Calculations on HgBaO2 (space group No. 166) with PBE yield a mean atomic volume of 25.0 Å³ per atom. As measured, HgBaO2 (P6322) has a volume of 20.59 Å³/atom (diffraction).
With PBEsol, we obtain for Cs2YAsSe (space group P-6m2) a mean atomic volume of 42.6 Å³ per atom.